{"formula": "Y2ZnAl", "sg": "Amm2", "xc": "PBEsol", "ν (Hill average)": 0.256, "longitudinal wave velocity of the polycrystalline aggregate [km s⁻¹]": 4.793, "polycrystalline shear wave velocity [km s⁻¹]": 2.744, "θD from the mean sound velocity [K]": 318.3}
{"formula": "TaV2MoP4", "sg": "Pmm2", "xc": "PBEsol", "lowest zone-center optical phonon frequency (negative if imaginary) [1/cm]": 83.46, "electron-phonon coupling constant λ": 0.223, "conduction-electron mean free path at room temperature [nm]": 7.102}
{"formula": "Hg6BeS2Se5", "sg": "R3m", "xc": "MACE-MPA-0+D3(BJ) (machine-learned potential)", "bulk elastic modulus [GPa]": 52}
{"formula": "RuPb2", "sg": "I4/mcm", "case": "at 1.5 GPa", "xc": "PET-MAD-S 1.6 (machine-learned potential)", "remark": "without LO-TO splitting", "highest phonon wavenumber at q = 0 (without LO–TO splitting) [1/cm]": 171}
{"formula": "Ag2Al", "sg": "Cmcm", "xc": "r²SCAN+rVV10", "mean density of states in a window of roughly ±0.2 eV centred on EF [states/eV per atom]": 0.268}
{"formula": "LaBiO4", "sg": "C2/c", "xc": "PBEsol", "bulk elastic modulus [GPa]": 119}
{"formula": "NaInSTe", "sg": "Cc", "xc": "PBEsol", "me* [m_e]": 0.22}
{"formula": "Ca2Rh3Ni", "sg": "R-3m", "case": "+2% uniaxial strain along [1-100]", "xc": "r²SCAN+rVV10", "calculated E_gap [eV]": 0.0}
{"formula": "TiNb4AlC2", "sg": "P-6m2", "xc": "MACE-MPA-0 (machine-learned potential)", "bulk elastic modulus [GPa]": 179}
{"formula": "VAl", "sg": "Pmma", "xc": "r²SCAN", "V/N [A^3/atom]": 14}
{"formula": "Zr2PtS2Se4", "sg": "P3m1", "xc": "LDA", "V/N [A^3/atom]": 21}
{"formula": "BN", "sg": "P-6m2", "case": "+0.5% uniaxial strain along [0001]", "xc": "GFN1-xTB (tight binding)", "elastic strain energy [meV atom⁻¹]": 0.008, "uniaxial normal stress (compression negative) [GPa]": 0.051}
{"formula": "Ca2PF", "sg": "Pmmn", "xc": "B3LYP", "calculated E_gap [eV]": 2.4}
{"formula": "Ga4BAs3Sb2", "sg": "R3m", "xc": "LAK", "remark": "doubtful: it includes the strain energy of another functional's geometry", "ΔEf [eV per atom]": -0.1}
{"formula": "LiSrP", "sg": "P-6m2", "case": "(11-20) in-plane biaxial strain of +2.4%", "xc": "r²SCAN", "elastic strain energy [meV atom⁻¹]": 8.292, "⟨σ∥⟩ (tension positive) [GPa]": 2.330}
{"formula": "Ti2WRh3", "sg": "P4/mmm", "xc": "HSE06", "V/N [A^3/atom]": 14}
{"formula": "Nb3Au", "sg": "P4/mmm", "xc": "r²SCAN", "mean density of states in a window of roughly ±0.2 eV centred on EF [states/eV per atom]": 0.882, "mean magnitude of the group velocity on the Fermi surface [10⁵ m/s]": 3.898, "Hill shear modulus [GPa]": 50.60, "Young's modulus (Voigt–Reuss–Hill average) [GPa]": 139.0, "C11 [GPa]": 261.1, "C12 [GPa]": 156.1}
{"formula": "InAl2GaBAs5", "sg": "Cm", "case": "(001) in-plane biaxial strain of +1%", "xc": "HSE06", "first-shell Al bond distance (max.) [angstrom]": 2.497, "strain along the (001) plane normal [%]": -0.790}
{"formula": "Mg4SSeTe2", "sg": "P3m1", "xc": "HSE06", "me* [m_e]": 0.23}
{"formula": "Cd3ZnSe3Te", "sg": "Cm", "case": "-0.75% uniaxial deformation along [100]", "xc": "DD-RSH-CAM", "calculated min. direct gap [eV]": 1.754}
{"formula": "Cr3Cu2", "sg": "I4/mmm", "case": "at 4 GPa", "xc": "MACE-MPA-0 (machine-learned potential)", "remark": "doubtful: it relaxed to a cell whose proportions differ from the given one's by over 8%", "V/N [A^3/atom]": 12}
{"formula": "Sc6AlGaSi4", "sg": "C2/m", "xc": "PET-OMAD-S (machine-learned potential)", "V/N [A^3/atom]": 18}
{"formula": "CaLaNi2As2", "sg": "P-3m1", "xc": "SevenNet-0 (machine-learned potential)", "bulk elastic modulus [GPa]": 76}
{"formula": "Ca2MgF6", "sg": "I4/mmm", "xc": "HSE06", "calculated E_gap [eV]": 8.6}
{"formula": "CdZn3SSe3", "sg": "Cm", "xc": "r²SCAN", "lowest zone-center optical phonon frequency (negative if imaginary) [1/cm]": 43.67}
{"formula": "L10 FePt", "case": "at 12 GPa", "xc": "SCAN", "magnetic moment per atom [μ_B/atom]": 1.7, "experimental value": "FePt (P4/mmm) at ambient pressure: net moment 1.7 μB/atom"}
{"formula": "Li2GaAlO4", "sg": "I-4", "xc": "HSE06", "V/N [A^3/atom]": 10}
{"formula": "H5NBr2", "sg": "Imm2", "xc": "DD-PBE0", "calculated E_gap [eV]": 7.4}
{"formula": "ordered LaAl1.5Ga0.5", "sg": "Pmm2", "xc": "HSE06", "remark": "doubtful", "mean density of states in a window of roughly ±0.2 eV centred on EF [states/eV per atom]": 0.477}
{"formula": "La3As2Se", "sg": "Immm", "case": "on the lattice of La3As2S", "xc": "HSE06", "lowest zone-center optical phonon frequency (negative if imaginary) [1/cm]": 88.24}
{"formula": "Ag2ZnSiTe4", "sg": "I-42m", "xc": "HSE06", "calculated E_gap [eV]": 1.0}
{"formula": "MgCN2", "sg": "R-3m", "case": "(11-20) in-plane biaxial strain of +2%", "xc": "HSE06+BSE", "binding energy of the first direct exciton [eV]": 1.629, "refractive index n at 589 nm with electron-hole interaction": 1.923}